Calculated properties

Calculations on SrB₂S₄ (R-3) ((0001) biaxial strain, ε = +3%) with MACE-MPA-0 (machine-learned potential) yield a volume of 24 Å3/atom. Measurements on unstrained SrB2S4 (R-3) find a volume of 21.93 Å³/atom (diffraction).
With r²SCAN, we obtain for MnCu₂AgSe₄ (P1) a volume of 22 Å3/atom.
Calculations on OsS2 (Pnnm) with PET-OMAD-S+D3(BJ) (machine-learned potential) yield a volume of 15 Å3/atom. When OsS2 (Pa-3) is measured, the volume is 14.79 Å³/atom (diffraction).
Calculations on Ga₂In₃P₂Sb₃ (C2) with PET-MAD-S 1.6 (machine-learned potential) yield a volume of 29 Å3/atom.
With rigid-ion Morse (force field), we obtain for lakargiite (calcium zirconium trioxide) (+1.6% uniaxial deformation along [010]) a volume of 13 Å3/atom. In experiments on unstrained CaZrO3 (Pnma), the volume is 12.87 Å³/atom (diffraction).
With PET-OMat-S (machine-learned potential), we obtain for CuInSe₂ (copper indium selenide) (R-3m) a volume of 21 Å3/atom. Experiment gives CuInSe2 (I-42d) a volume of 24.24 Å³/atom (diffraction).
With GGA-PBEsol, we obtain for PbInSb (P6₃mc) ((0001) biaxial strain, ε = -3%) a volume of 29 Å3/atom.
Calculations on Pt₁₂Fe₃Mn (Im-3m) with MACE-MPA-0 (machine-learned potential) (remark: not the ground state) yield a volume of 15 Å3/atom.
With SOGGA11, we obtain for VAsSiO (Pmma) a volume of 14 Å3/atom.
Calculations on MgYIr4 (F-43m) with HSE12s yield a volume of 17 Å3/atom.
Calculations on CrSn₂Te₂F₂ (P-4m2) with r²SCAN (remark: not the ground state) yield a volume of 23 Å3/atom.
With PET-OMAD-S (machine-learned potential), we obtain for AlZnAgSe₃ (Cm) (71% unlike-species pairs, Cm ordering) a volume of 24 Å3/atom.